When a sheet of Nb1 Re1 S2 Te2 (biaxially strained in plane by +3.6%) is calculated with HSE06, the calculated smallest direct gap is 1.625 eV.

As measured, Si (phase not stated) has a smallest direct gap of 3.4 eV (4.2 K, at the Γ point). When hexagonal diamond Si (P63/mmc) is calculated with GW (G0W0@LDA), the calculated smallest direct gap is 1.536 eV.

Experimentally, Al2 B2 Ba1 O7 (R32) has an optical gap of 6.19 eV. We ran r2SCAN+rVV10 on Al2 B2 Ba1 O7 (R32) and found that its calculated smallest direct gap is 5.160 eV.

When potassium tetrafluoroaluminate (I-4m2) (shear strain of +3% between the [100] and [001] directions) is calculated with r2SCAN+D4, the calculated smallest direct gap is 7.244 eV.